Simulation summary

Pb4SnSe5 [I4/mmm, tetragonal] by GFN1-xTB (tight binding) → G_Hill 47.12 GPa, E_VRH 122.0 GPa, C11 166.3 GPa, C12 132.0 GPa, C13 1.46 GPa, C33 285.5 GPa
HfS2, sheet, -1% uniaxial strain along a shortest lattice vector by RPBE → strain energy 1.172 meV/atom, uniaxial stress as force per unit width (positive for tension) -0.776 N/m
Zr2SnTiO8 [I-42m, tetragonal] by PBE (remark: doubtful: the cell is unstable against strain in DFT) → C11 365.1 GPa, C12 137.5 GPa, C13 90.58 GPa, C33 213.2 GPa, C44 10.75 GPa
SbI3 [P6_3, hexagonal], under uniaxial strain of -2.4% in the [11-20] direction by PET-OMat-S+D3(BJ) (machine-learned potential) → volume 40.1 Å3/atom; vs observed: unstrained SbI3 (R-3): volume 42.20 Å³/atom (diffraction)
W2Mo2Te5SSe2 [Cm, monoclinic], +1.2% biaxial strain parallel to (100) by r²SCAN+rVV10 → theoretical E_g 0.65 eV
PbSiAs2, freestanding sheet by HSE06 (remark: doubtful) → conduction band minimum below the vacuum level 3.33 eV
RbAu3Se2 [P-3m1], +1.2% biaxial strain in the (0001) plane by PET-OMat-S (machine-learned potential) → volume 32.5 Å3/atom; vs observed: unstrained RbAu3Se2 (P-3m1): volume 28.17 Å³/atom (diffraction)
phi-AgIn2, -0.8% biaxial strain parallel to (001) by PBE (remark: doubtful: the k-mesh, or the interpolation on it, may be too coarse) → average DOS within approximately ±0.2 eV of the Fermi level 0.406 states/eV per atom, strain energy 0.758 meV/atom, avg. in-plane stress (+ = tension) -0.785 GPa
Co3Ni3Cd2C2 [P4mm, tetragonal] by MACE-MPA-0 (machine-learned potential) → K_0 169 GPa
MoReS4 [P-3m1, trigonal], under 6 GPa by r2SCAN (remark: doubtful) → average DOS within approximately ±0.4 eV of the Fermi level 0.397 states/eV per atom
VPtS4 [P2/m, monoclinic] by PBE+D3(BJ) → ΔH_f -0.60 eV atom⁻¹
BeZnSeTe [Pmm2, orthorhombic], +3.6% biaxial (100) strain at constant perpendicular cell length by HSE06@PBE → theoretical E_g 1.88 eV
2H-BaMnO3 [P6_3/mmc, hexagonal], ferromagnetic (0001) sheets with alternating magnetization by WC → maximum site-projected spin moment 2.371 μ_B; vs observed: BaMnO3 (P63/mmc): ordered moment 1.31 μB (for Mn, 1.7 K, neutron powder diffraction)
B2 ScCd [Pm-3m, cubic] by PBE → average DOS within approximately ±0.2 eV of the Fermi level 1.063 states/eV per atom, average v_F 3.367 10⁵ m/s, G_Hill 33.28 GPa, E_VRH 85.87 GPa, C11 87.18 GPa, C12 58.77 GPa
LiTl2FeF6 [Fm-3m, cubic] by PBE+U → magnetic moment 0.00 μB per atom
MgCd2ZnS4 [P3m1, trigonal], under uniaxial strain of +2% in the [1-100] direction by BLYP → m_h* (harmonic average over directions) 0.497 m0
RbLiSr2Cl6 [P4/mmm, tetragonal], under 3 GPa by HSE06@PBE → theoretical direct band gap 5.520 eV
L10 PdNi by r2SCAN → average DOS within approximately ±0.2 eV of the Fermi level 1.287 states/eV per atom, average v_F 3.233 10⁵ m/s, DOS spin polarization near E_F -79.29 %, G_Hill 77.25 GPa, E_VRH 205.1 GPa, C11 296.8 GPa
W3MoS8 [Pmm2], -2.4% biaxial strain in the (010) plane by PBE+D3(BJ) → strain energy 20.20 meV/atom, avg. in-plane stress (+ = tension) -7.845 GPa
CaZnFe4O8 [R3m], -4.5% uniaxial strain along [1-100] by PBE (remark: doubtful: the cells may differ in a second way, such as a distortion that only some of them made, so their differences needn't come from the stated change) → magnetic moment 0.56 μB per atom
Tl12NFBr8 [P4/m, tetragonal], sheared by +3% between the [001] and [100] axes by PBE → mean NN distance 2.938 Å, minimum first-shell coordination distance d_min of Br 3.251 Å, largest Br–ligand distance in the first coordination shell 3.541 Å
Pt2NiCd [C2/m], +1% biaxial strain in the (010) plane by LDA → volume 14.6 Å3/atom
TaNbP2 [P3m1] by PET-OMAD-S (machine-learned potential) (remark: without LO-TO splitting) → highest Γ-point phonon frequency 427 cm^-1
Pt3Zn3Bi2 [Pmm2, orthorhombic] by PBEsol → volume 18.1 Å3/atom